First-principles data

(100)-oriented CaSrO4 surface (space group I422), 4.9 Å film by PBE -> ionization potential (IP) 4.02 eV
HfTi2NiSi4 (space group Pm), manganese atom occupying a titanium lattice site (8-fold site), 25% Mn by PBEsol -> lattice constant a 4.843 Å, lattice parameter b 3.804 Å, unit-cell parameter c 6.370 Å, avg. dopant–NN distance (8 neighbors) 2.588 Å, volume change per atom -2.264 %
HfZrO4 (HZO) (space group I41/a) by PBEsol (remark: doubtful) -> average distance from Zr to its 4 nearest neighbors 2.078 Å
rhombohedral GaLaO3 (space group R-3c) by r²SCAN -> formation energy from the elements -2.97 eV/atom
LaLuO2Cl2 (space group Imma) by PBE -> ⟨ε∞⟩ 4.276, n∞ (orientational average) 2.068
Mg4CaZnCl12, sheet by PBEsol -> E_mix (reference: Mg2CaCl6 and Mg2ZnCl6 sheets of the same type) 4.894 meV per atom
Ir2PtNiSi4 (space group Pm) by PBE -> lattice constant a 5.419 Å, lattice parameter b 3.494 Å, unit-cell parameter c 6.013 Å, β (conventional cell) 90.17 °
MgZnRh4O8 (space group F-43m) by LDA (VWN) (remark: doubtful: it includes the strain energy of another functional's geometry) -> E_mix (ref. ZnRh2O4 and MgRh2O4, both Fd-3m) -1.795 meV per atom
(010)-oriented TaTiO4 surface (space group Cmmm), 6.8 Å film by PBE -> surface energy σ 0.39 J/m^2
(100)-oriented Ag2Tl2AsCl surface (space group Pmn21), 4.6 Å film by SevenNet-0 (machine-learned potential) -> surface energy σ 0.13 J/m^2
TiSnS2Se2, sheet by PBEsol (remark: doubtful) -> electron work function 6.01 eV
Pb6S5Se (space group P2/m) by PBEsol (remark: doubtful) -> directional harmonic mean hole mass ⟨1/mh*⟩⁻¹ 0.125 mₑ
(010)-oriented TiTaGe2 surface (space group Amm2), 6.0 Å film by LDA -> average nearest-neighbour interatomic distance 2.579 Å, slab thickness d between the centres of the outermost atoms 4.366 Å, minimum atomic pair distance r_min 2.546 Å
GaAl4As4Sb (space group Cm), neutral missing aluminum atom (site 2 of 4), 30-atom cell by PBE (remark: doubtful) -> total spin magnetic moment of the cell 0.333 μ_B, largest single-site spin moment (m_max) 0.051 μ_B
AlN (aluminum nitride) (space group F-43m), (110) facet, 10.8 Å film by PBE -> ionization potential (IP) 5.61 eV; vs experiment: AlN (P63mc): ionisation energy 9.5 eV (air-exposed epitaxial film, unchanged after sputter and anneal, synchrotron ARUPS)
AlSb (space group F-43m), (110) surface, 6.6 Å film by r²SCAN -> E_vac − E_CBM 4.87 eV; vs experiment: electron affinity 3.65 eV (single crystal, (110) face, photoelectric threshold minus gap)
InTe (indium monotelluride) (space group R3m), nanosheet, 1 layer by PBE+D3(BJ) -> calculated direct gap Eg,dir 1.656 eV; vs experiment: InTe (P63/mmc): band gap 2.1 eV (film, 1 layer, scanning tunnelling spectroscopy)
Ge2Si (space group Pmn21) by PBE -> lattice constant a 4.005 Å, lattice parameter b 12.03 Å, unit-cell parameter c 5.648 Å, mass density 4.232 g/cm3, average nearest-neighbour interatomic distance 2.438 Å, shortest distance between non-H atoms 2.426 Å
TaNbCN (space group Cm) by PET-MAD-S 1.6 (machine-learned potential) -> shear modulus (VRH average) 159.9 GPa, modulus of elasticity (Hill average) 396.9 GPa
(110)-oriented Ba2AgSb surface (space group Fm-3m), 11.6 Å film by PBE0@PBE -> ionization potential (IP) 3.18 eV
Ge2Sb2Te5 (GST) (space group Cm), (010) facet, 6.0 Å film by vdW-DF-cx -> calculated E_gap 0.52 eV; vs experiment: bulk Ge2Sb2Te5 (alloy, P-3m1): optical gap 0.5 eV (optical absorption edge)
GeSiO4 (space group I41md) by r²SCAN -> formation energy from the elements -2.32 eV/atom
BN, (110) film, about 9 Å thick, with In for the outermost B by PBEsol -> D(E) averaged from about 0.2 eV below to about 0.2 eV above EF 0.237 states/eV per atom
TaNb2N5 (space group Cmc21) by PBE -> electron effective mass 0.40 mₑ
Ga3NAs2 (space group P3m1) by PBE -> D(E) averaged from about 0.2 eV below to about 0.2 eV above EF 0.090 states/eV per atom
Mg2CdZnO4 (space group Cm), (010) surface, 5.1 Å film by HSE06 -> calculated direct gap Eg,dir 3.191 eV
Fe (iron) (space group Im-3m), (001) facet, 13.8 Å film by PBEsol -> electron work function 3.58 eV; vs experiment: work function 4.68 eV (bcc, single crystal, (001) face)
LiBeIrCu (space group F-43m), neutral antisite lithium on the beryllium sublattice, 32-atom cell, from the pure elements by r²SCAN -> E_f 1.33 eV
(100)-oriented SnGeO4 surface (space group P-421m), 9.2 Å film by PBE0@PBE -> calculated E_gap 4.02 eV
SiGe5N8 (space group I-4), neutral Ge vacancy (site 1 of 2), 28-atom cell by HSE06 -> calculated energy gap between occupied and unoccupied states 1.468 eV, total spin magnetic moment of the cell 4 μ_B, largest single-site spin moment (m_max) 0.574 μ_B
Ti2TaNbC4 (space group R3m), neutral Ta-on-Nb antisite, 32-atom cell by rev-vdW-DF2 -> D(E) averaged from about 0.4 eV below to about 0.4 eV above EF 0.300 states/eV per atom
Al6As4BiSb (space group C222) by PBE -> directional harmonic mean hole mass ⟨1/mh*⟩⁻¹ 0.156 mₑ, E_mix (ref. Al3As2Bi and Al3As2Sb, both I-4m2) 0.810 meV per atom